1. Li2In2GeS6 in Cc, #9, single point on the r2SCAN geometry: DD-RSH-CAM with spin-orbit coupling calculated E_g^dir 3.89 eV; vs lab value: band gap 3.45 eV
2. NaCl-type gadolinium arsenide: optB86b-vdW cell volume per atom 25.0 Å³/atom; vs lab value: volume 25.08 Å³/atom (diffraction)
3. Ba2CoWO6 in Fm-3m, #225: PBE+U spin magnetic moment of Co 2.61 μB; vs lab value: ordered moment 2 μB (for Co, at 2 K, by neutron diffraction, on a powder)
4. K4Nb2S11 in Pca21: PBE0 unit-cell parameter a 13.411 Å, cell parameter along the b axis 7.534 Å, c-axis length 18.294 Å; vs lab value: a = 13.107, b = 7.471, c = 17.966 Å (293 K, diffraction, on the paper's own axes)
5. CaZn2 in Imma: RPBE cell volume per atom 22.4 Å³/atom
6. orthorhombic cesium lead bromide: r2SCAN+D4, Reuss's bound, as under hydrostatic pressure K_0 19 GPa; vs lab value: bulk modulus 15.5 GPa
7. Fe2CoGa in F-43m: BLYP magnetic moment per atom 1.36 Bohr magnetons per atom; vs lab value: Fe2CoGa (L2_1, Fm-3m): saturation moment per atom 1.27 μB
8. scheelite-type sodium periodate in I41/a, #88: r2SCAN0 formation enthalpy -0.61 eV per atom; vs lab value: formation enthalpy -429.3 kJ/mol (298.15 K)